Formula & Symmetry & System & experimental value & Theory & Calculated band gap [eV] \\
\hline
fluorite-type NiSi2 & - & (110) in-plane biaxial strain of +1.5% & - & TPSS & 0.00 \\
Cd2BeS2Se & Imm2, #44 & - & - & r2SCAN & 1.74 \\
GaInSTe & Pm, #6 & (001) in-plane biaxial strain of +2% & - & HSE06 & 1.56 \\
Zn3Mg3S2Te2Se2 & Cm, #8 & - & - & HSE06 & 1.97 \\
In2ScYN4 & P4mm, #99 & - & - & vdW-DF3-opt1 & 0.58 \\
chalcopyrite MgSiP2 & - & - & band gap 2.2 eV & SCAN & 1.62 \\
Fe2CoPt3 & P2/m & - & - & HSE12s & 0.00 \\
ZrGeO4 & C2/m, #12 & - & - & PBEsol & 3.65 \\